Computed values

TiPtAl2 (Pmc21, no. 26) | DFT (PBEsol) | ΔH_f -0.6 eV per atom
ordered GeS0.375Se0.375Te0.25 (Pm, no. 6) | rev-vdW-DF2 | ΔH_f -0.2 eV per atom
Tm3FeCo2Si6 (Immm) | DFT (PBE) | ΔH_f -0.6 eV per atom
HfZr3O8 (R-3m) | MACE-MPA-0 (machine-learned potential) | ΔH_f -3.5 eV per atom
GaB2N2P (P3m1) | PET-OMAD-S (machine-learned potential) | ΔH_f -0.4 eV per atom
Ta3NbO10 (Pm) | DFT (PBE) (remark: doubtful: it includes the strain energy of another functional's geometry) | ΔH_f -2.9 eV per atom
Ba2ZnH6 (I4/mmm, no. 139) | DFT (r2SCAN) (remark: doubtful: it includes the strain energy of another functional's geometry) | ΔH_f -0.5 eV per atom
Sm2Ru15Co2 (R-3m, no. 166) | DFT (PBE) | ΔH_f 0.1 eV per atom
ordered AuGa0.5Al0.5O2 (P-3m1, no. 164) | SevenNet-l3i5 (machine-learned potential) | ΔH_f -1.5 eV per atom
Mo6PbSn (Pm-3, no. 200) | WC (remark: doubtful: it includes the strain energy of another functional's geometry) | ΔH_f 0.2 eV per atom
Ba2GaNbO6 (Pmm2) | DFT (r2SCAN) (remark: doubtful: it includes the strain energy of another functional's geometry) | ΔH_f -2.9 eV per atom
PbSi2C3 (P63mc, no. 186) | DFT (PBEsol) | ΔH_f 0.5 eV per atom
Ba3WS6 (Fm-3m, no. 225) | PET-MAD-S 1.6 (machine-learned potential) | ΔH_f -1.5 eV per atom
HfSiO4 (Ima2) | DFT (LDA) | ΔH_f -3.3 eV per atom; vs expt.: HfSiO4 (I41/amd): formation enthalpy = -2050 kJ/mol (powder, 298 K, drop solution calorimetry)
ordered W0.75Mo0.25Se1.5Te0.5 (Pmm2, no. 25) | PET-OMat-S+D3(BJ) (machine-learned potential) | ΔH_f -0.5 eV per atom
Sr2CuO3 (Immm, no. 71) | DFT (PBEsol) | ΔH_f -2.2 eV per atom